{"compound": "AlBNAs", "space_group": "P-6m2", "method": "rVV10", "cell volume per atom [Å3/atom]": 17.5}
{"compound": "As4Ca3In2", "space_group": "Pnnm, #58", "system": "+1.5% biaxial strain in the (010) plane", "method": "HSEsol", "calculated E_g [eV]": 0.72}
{"compound": "BiSbSTe2", "space_group": "R3m", "method": "PET-OMat-S+D3(BJ) (machine-learned potential)", "formation energy per atom [eV per atom]": -0.20}
{"compound": "O3SrTi", "space_group": "P63/mmc, #194", "method": "LDA", "cell volume per atom [Å3/atom]": 11.8, "observed": "O3SrTi (Pm-3m): volume = 11.85 Å³/atom (diffraction)"}
{"compound": "ScNbO4", "space_group": "P-4m2", "method": "PBEsol", "formation energy per atom [eV per atom]": -3.08}
{"compound": "LiNa2NbO4", "space_group": "P-6m2, #187", "method": "SevenNet-l3i5 (machine-learned potential)", "formation energy per atom [eV per atom]": -1.78}
{"compound": "A-type La2O3", "method": "PBE", "wavenumber of the lowest-lying optical phonon at the Brillouin zone centre (negative if imaginary) [cm⁻¹]": 97.68, "mean high-frequency relative permittivity": 4.754, "observed": "electronic permittivity = 4 (refractive index squared)"}
{"compound": "K2TaSbO6", "space_group": "P4/mmm", "method": "r2SCAN", "formation energy per atom [eV per atom]": -2.37}
{"compound": "MgCdSn2O6", "space_group": "R3", "method": "MACE-MPA-0 (machine-learned potential)", "formation energy per atom [eV per atom]": -1.91}
{"compound": "Ca2Cl7Rb3", "space_group": "I4/mmm, #139", "method": "PBEsol", "cell volume per atom [Å3/atom]": 31.5}
{"compound": "Br6SnZn", "system": "2D slab", "method": "HSE06", "calculated minimum direct band gap [eV]": 3.064}
{"compound": "rock-salt OZn", "space_group": "Fm-3m, #225", "system": "-1% uniaxial strain along [110]", "method": "PBEsol+D3", "strain energy per atom [meV per atom]": 1.363, "stress along the uniaxial loading direction (positive for tension) [GPa]": -2.860}
{"compound": "Mn2Te4Zn", "space_group": "Fd-3m, #227", "method": "SCAN", "density of electronic states g(E) within roughly 0.4 eV on either side of the Fermi level [states/eV per atom]": 0.324, "spin polarisation near the Fermi level [%]": 91.73, "max. atomic spin moment m_s [Bohr magnetons]": 4.108}
{"compound": "Pt2Si4TiZr", "space_group": "Pm, #6", "system": "+0.75% biaxial strain in the (010) plane", "method": "PET-MAD-S 1.6 (machine-learned potential)", "strain energy per atom [meV per atom]": 0.795, "⟨σ_∥⟩ (tension positive) [GPa]": 1.155}
{"compound": "MnZnO2", "space_group": "P3m1", "system": "+3% biaxial strain in the (0001) plane", "method": "PBEsol", "out-of-plane strain ε_⊥ for the (0001) orientation [%]": -3.782}
{"compound": "ordered ReS1.25Se0.75", "space_group": "P3m1, #156", "method": "PBE", "remark": "doubtful: it includes the strain energy of another functional's geometry", "formation energy per atom [eV per atom]": -0.16}
{"compound": "Hf3P2S3", "space_group": "P-62m, #189", "method": "PET-OMat-S (machine-learned potential)", "cell volume per atom [Å3/atom]": 19.6}
{"compound": "Pb2ZrTiO6", "space_group": "P4mm", "method": "PBE0", "calculated E_g [eV]": 4.50}
{"compound": "GeN4Si2", "space_group": "P21/m, #11", "system": "+1.6% uniaxial strain along [010]", "method": "PBEsol", "maximum distance from N to its first-shell neighbors [Å]": 1.852, "avg. transverse strain ε_T [%]": -0.313}
{"compound": "CuHfO4Sr", "space_group": "I4mm, #107", "method": "PBEsol", "calculated E_g [eV]": 0.00}
{"compound": "lithium formate monohydrate (LiCH3O3)", "system": "-1% biaxial strain in the (001) plane", "method": "MACE-MPA-0+D3(BJ) (machine-learned potential)", "wavenumber of the lowest-lying optical phonon at the Brillouin zone centre (negative if imaginary) [cm⁻¹]": 42.75}
{"compound": "O3RuTi", "space_group": "Cc, #9", "method": "r2SCAN", "formation energy per atom [eV per atom]": -2.27}
{"compound": "CdPbTe2", "space_group": "P3m1, #156", "system": "at 0.5 GPa", "method": "LDA", "directional harmonic mean hole mass ⟨1/m_h*⟩⁻¹ [m_0]": 0.395}
{"compound": "γ-AlTi", "space_group": "P4/mmm, #123", "system": "-2.4% biaxial strain in the (100) plane", "method": "MACE-MPA-0 (machine-learned potential)", "wavenumber of the lowest-lying optical phonon at the Brillouin zone centre (negative if imaginary) [cm⁻¹]": 246.9}